GGA-PBE run on zinc-blende CdTe [F-43m], +1% biaxial strain in the (110) plane, other dimensions held finished: lowest optical-branch frequency at the BZ center (negative for an imaginary mode) = 130.0 cm⁻¹
PBE+D3(BJ) run on rhombohedral Ca3SiO5 [R3m] finished: computed minimum direct band gap = 3.318 eV
optB88-vdW run on ordered WS1.5Te0.5 [Imm2] (remark: doubtful: it includes the strain energy of another functional's geometry) finished: E_f = -0.72 eV per atom
GFN1-xTB (tight binding) run on α-Sn [Fd-3m], +3% uniaxial strain along [111] finished: E(ε) − E(0) = 7.092 meV/atom, σ_uniaxial (tensile > 0) = 2.202 GPa
GGA-PBE run on AlFe [Pm-3m] finished: atomic volume = 11.9 Å³/atom; vs expt.: volume 12.32 Å³/atom (diffraction)
PET-OMat-S (machine-learned potential) run on Al8Y3La [I-42d] finished: bulk modulus B0 = 72 GPa
GGA-PBEsol run on WGeSi [I4mm] finished: N(E) within ~0.2 eV of EF = 0.156 states/eV per atom, average electron speed at the Fermi level = 5.041 10⁵ m/s
LDA run on CoNiMn2 [C2/m], at 7.5 GPa finished: N(E) within ~0.2 eV of EF = 1.481 states/eV per atom, average electron speed at the Fermi level = 2.665 10⁵ m/s